Task: estimate the PBE+D3(BJ) result for In_{Ga}⁰ (site 1 of 3) in trigonal Ga₃InSe₄ (#156) (32-atom cell, μi = μi(pure element)) (remark: doubtful).
Answer: formation energy 0.18 eV

Task: estimate the HSE06 result for a (101̄0)-oriented slab of zinc telluride (ZnTe) (approximately 7 Å thick, with Se on the outermost Te sites).
Answer: calculated direct gap Eg,dir 2.868 eV

Task: estimate the PET-OMAD-S+D3(BJ) (machine-learned potential) result for a (110)-oriented chalcopyrite copper gallium selenide surface (9.9 Å thick).
Answer: surface energy γ 0.68 J m⁻²

Task: estimate the PBE result for a neutral O vacancy (site 2 of 3) in Mn5O8 (C2/m) (26-atom cell, Mn-rich).
Answer: formation energy 0.86 eV

Task: estimate the r²SCAN result for v_{O}⁰ (2-fold site) in tetragonal SnHfSiGeO₈ (#119) (24-site supercell).
Answer: maximum host-atom displacement Δr_max 0.271 Å

Task: estimate the RPBE result for v_{Na}⁰ (site 3 of 4) in orthorhombic CuAuNa₆O₄ (#65) (48-atom cell, μi = μi(pure element)) (remark: doubtful: it includes the strain energy of another functional's geometry).
Answer: formation energy 2.33 eV

Task: estimate the revPBE+D3 result for β-trisilicon tetranitride (#176).
Answer: atomic volume 10.6 Å^3/atom
In experiments on it, the volume is 10.39 Å³/atom (200 K, diffraction).

Q: What does PBEsol give for a (110)-oriented L10 NiPd surface (5.6 Å thick)?
A: The density of states within about 0.2 eV of the Fermi energy is 1.708 states/eV per atom, the spin polarisation in the vicinity of the Fermi level is -68.50 % and the highest spin moment of any atom is 0.899 μB.